## antimony(V) chloride (SbCl5) in P6_3/mmc, No. 194
DFT (r2SCAN) results
calculated band gap: 2.27 eV

## AgInSn in C2/m, No. 12, +1% uniaxial strain along [001]
hybrid DFT (HSE06) results
remark: doubtful: it relaxed to a cell whose proportions differ from the given one's by over 8%
calculated band gap: 0.00 eV

## Cu4LiAl in C2/m, No. 12, +2% uniaxial strain along [001], other dimensions held
HISS results
remark: doubtful: it relaxed to a cell whose proportions differ from the given one's by over 8%
calculated band gap: 0.00 eV

## YSbS in Pmmn, on the lattice of YAsS
hybrid DFT (HSE06) results
calculated band gap: 0.00 eV

## Mg2Pt2ZnIn in P-4m2, No. 115, at 4 GPa
hybrid DFT (HSE06) results
calculated band gap: 0.00 eV

## Cd7Se6Te in R3m, No. 160
DFT (PBEsol) results
calculated band gap: 0.00 eV

## MgPtNiIn in F-43m, No. 216, at 4 GPa
TM results
calculated band gap: 0.00 eV

## Mn2C in Pnnm, No. 58, +0.8% uniaxial strain along [010]
PBEsol+DMFT results
calculated band gap: 0.00 eV

## CdSb2O6 in P-31m, No. 162
PBE0@PBE results
calculated band gap: 4.04 eV
experimental value: optical gap 3.48 eV (at an unstated temperature, from a diffuse-reflectance Tauc plot, on a powder)

## YCo in Cmcm, No. 63
HSEsol results
calculated band gap: 0.00 eV

## TaW3Se8 in P-6m2, -0.8% biaxial strain in the (0001) plane
DFT-LDA results
calculated band gap: 0.00 eV

## Na2CuSnCl6 in R3, No. 146
WC results
calculated band gap: 0.00 eV